Calculated properties

BaAu(111) slab (Cmcm) | DFT-PBE | surface energy: 0.39 J m⁻²
Pb$_{3}$Br$_{7}$ (C2/m) | r²SCAN+rVV10 | density: 6.08 g/cc | cohesive energy E$_{c}$: 2.88 eV/atom
anhydrous cadmium sulfate (#121) | DFT-r2SCAN | density: 4.85 g/cc | cohesive energy E$_{c}$: 4.08 eV/atom; vs measured: CdSO4 (orthorhombic, Pmn21): density = 4.691 g/cm³
doped AlAs layer (d = 0.6 µm, N = 1·10¹⁵ cm⁻³) | DFT-PBEsol | energy relative to the constituent binaries: 0.0 meV per atom
cesium silver indium chloride double perovskite(111) slab (Fm$\bar{3}$m) | r²SCAN+rVV10 | surface energy: 0.33 J m⁻²
cubic barium fluoride (Fm$\bar{3}$m) | DFT-r2SCAN | bulk modulus B: 61 GPa; vs measured: bulk modulus = 57.6 GPa
doped Al$_{3}$GaAs$_{3}$P layer (d = 1.15 µm, N = 1·10¹⁵ cm⁻³) | VASP (PBE) | V$_{BR}$: 49.1 V | impact ionisation threshold for electrons: 2.72 eV
hexagonal gadolinia (P$\bar{3}$m1) | DFT-r2SCAN | theoretical minimum direct energy gap: 4.49 eV; vs measured: Gd2O3 (C2/m): optical gap = 5.1 eV (roughly, at an unstated temperature, by electron energy-loss spectroscopy, on a thinned polycrystal)